Calculated properties

At the OFR2 level, HfAg3 (P4/nmm) (on the lattice of TiAg3) shows a mean density of states in a window of roughly ±0.2 eV centred on EF of 0.403 states/eV per atom.

At the HSE06 level, Cr2O8PbSr (#119) shows a computed Eg^dir of 4.012 eV, an arithmetic mean of the Voigt and Reuss shear moduli of 18.67 GPa, a modulus of elasticity (Hill average) of 50.78 GPa, an elastic constant C11 of 100.5 GPa, an elastic constant C12 of 16.66 GPa and an elastic constant C13 of 42.48 GPa.

At the MACE-MPA-0 (machine-learned potential) level, fcc Fe (Fm-3m) (-1% uniaxial strain along [110]) shows an average volume per atom of 10.2 Å^3/atom. In the lab, unstrained Fe (Fm-3m) shows a volume of 11.58 Å³/atom (diffraction).

At the SevenNet-l3i5 (machine-learned potential) level, BaSrRhH5 (Imm2) shows an arithmetic mean of the Voigt and Reuss shear moduli of 18.21 GPa, a modulus of elasticity (Hill average) of 47.38 GPa, a Poisson's ratio from the Hill-averaged bulk and shear moduli of 0.301, a longitudinal sound speed in the polycrystalline material of 3.748 km/s, a transverse elastic wave velocity in the polycrystal of 2.000 km/s and a θD^el of 268.7 K.

At the optB88-vdW level, AlGa4Ir (#140) (under biaxial strain of -3.6% in the (001) plane, other dimensions fixed) (remark: doubtful: the average over energy may be far from the value at the Fermi level itself, and can even change the other way) shows a mean density of states in a window of roughly ±0.4 eV centred on EF of 0.363 states/eV per atom.

According to MACE-MPA-0 (machine-learned potential), As4BGa2In (#115) has an elastic constant C44 of 37.17 GPa, a Poisson's ratio from the Hill-averaged bulk and shear moduli of 0.306, a Vickers hardness (empirical model) of 4.400 GPa, a longitudinal sound speed in the polycrystalline material of 4.477 km/s, a transverse elastic wave velocity in the polycrystal of 2.366 km/s and a θD^el of 278.8 K.

At the HSE06+D3(BJ) level, C2Cl4N3Sb (Cmcm) shows a computed energy band gap of 2.47 eV.

At the TM level, CrSe8Zr3 (#164) (remark: doubtful: it includes the strain energy of another functional's geometry) shows a formation energy per atom of -1.14 eV atom⁻¹.

According to optB88-vdW, hexagonal beryllium nitride (biaxially strained by +3% in the (0001) plane) has a CBM effective mass of 0.36 mₑ.

At the r2SCAN level, CCoHo (#131) shows a net magnetic moment μ of 1.57 μB per atom.

At the PBEsol level, La4MoSbSe2 (P2/m) shows a mean density of states in a window of roughly ±0.2 eV centred on EF of 0.658 states/eV per atom, a degree of spin polarisation around EF of -64.49 %, an arithmetic mean of the Voigt and Reuss shear moduli of 27.43 GPa, a modulus of elasticity (Hill average) of 71.42 GPa, a largest single-site spin moment (m_max) of 0.774 Bohr magnetons and a Poisson's ratio from the Hill-averaged bulk and shear moduli of 0.302.

According to r²SCAN+SOC, BaInSrZn6 (#156) has a mean density of states in a window of roughly ±0.4 eV centred on EF of 0.441 states/eV per atom.

At the HSE06 level, PbZrO3 (PZO) (#167) shows a computed energy band gap of 3.83 eV.

According to PET-OMat-S (machine-learned potential), AuCuFe2O4 (P-6m2) (+2.4% biaxial strain in the (0001) plane) has an average volume per atom of 12.7 Å^3/atom.

At the rVV10 level, Cl5H6SeSi2Ta (#36) shows a formation energy per atom of -0.68 eV atom⁻¹.

According to r2SCAN, Ga2NSb (#156) (at p = 10 GPa) has a theoretical density of 6.851 g/cm3, a ⟨dNN⟩ of 2.100 Å, a distance from nitrogen to the closest atom in its first coordination shell of 1.895 Å, a d_max from N to its first coordination shell of 1.952 Å and a relative volume change of -12.63 %.

According to r2SCAN, KYbBr3 (Pm-3m) (+1.5% biaxial strain in the (111) plane, other dimensions held) (remark: 4f levels left out) has a computed energy band gap of 4.59 eV.

According to HSE06, Ag2CuO4P (#1) (-1.6% uniaxial strain parallel to [001]) has a CBM effective mass of 0.62 mₑ.

At the PBEsol level, Nb3Au2 (I4/mmm) (-1.5% uniaxial strain along [001]) shows an average volume per atom of 17.2 Å^3/atom. Experiment gives unstrained Nb3Au2 (I4/mmm) a volume of 17.34 Å³/atom (diffraction).

According to OFR2, OsRh8Ru (#10) (under biaxial strain of -3% in the (100) plane, other dimensions fixed) (remark: doubtful: the average over energy may be far from the value at the Fermi level itself, and can even change the other way) has a mean density of states in a window of roughly ±0.2 eV centred on EF of 1.071 states/eV per atom.

At the r²SCAN+D3(BJ) level, S2Se2Sn3Te2 (#156) (P3m1-ordered, unlike-pair fraction 33%) shows an a of 3.855 Å, a lattice parameter c of 18.99 Å, a theoretical density of 5.662 g/cm3 and a ⟨dNN⟩ of 2.722 Å.

At the SG4 level, Pb4CdS4Te (I4/m) shows a formation energy per atom of -0.43 eV atom⁻¹.

According to HSE06, Co4Si (#87) (magnetic ordering: ferromagnetic) has a mean density of states in a window of roughly ±0.4 eV centred on EF of 0.260 states/eV per atom, a degree of spin polarisation around EF of -0.32 % and a largest single-site spin moment (m_max) of 1.778 Bohr magnetons.

At the HSE06 level, Au2P4Pb3Zn2 (#164) shows a computed energy band gap of 0.00 eV.

According to HSEsol, chalcopyrite cadmium germanium phosphide (#122) has a computed Eg^dir of 1.601 eV. When CdGeP2 (I-42d) is measured, the band gap is 1.8 eV (chalcopyrite, 298 K).

According to PBEsol, Cd3Hg3S2Te4 (#156) has a formation energy per atom of -0.26 eV atom⁻¹.

According to PBEsol, Co3MnW (#9) (in the TaWCo3 lattice) has a net magnetic moment μ of 0.48 μB per atom.

At the HSE06 level, Y2GaAl4Si (Amm2) (+1.5% biaxial strain in the (001) plane, other dimensions held) shows a mean density of states in a window of roughly ±0.2 eV centred on EF of 0.199 states/eV per atom and a direction-averaged in-plane stress σip (positive for tension) of 2.231 GPa.

At the MACE-MPA-0 (machine-learned potential) level, Cu4ReSeTe3 (#8) shows a bulk elastic modulus of 48 GPa.

According to PBEsol, SrPbNb4O12 (P2/m) (on the lattice of BaSrNb4O12) has a CBM effective mass of 0.86 mₑ.

According to PET-MAD-S 1.6 (machine-learned potential), HfS3SeSn (#8) (remark: doubtful: it includes the strain energy of another functional's geometry) has a formation energy per atom of -1.08 eV atom⁻¹.

According to MACE-MPA-0 (machine-learned potential), Al2AsGa2N2P (#38) (Amm2-ordered, unlike-pair fraction 50%) (remark: doubtful: it relaxed to a cell whose proportions differ from the given one's by over 8%) has a formation energy per atom of -0.48 eV atom⁻¹.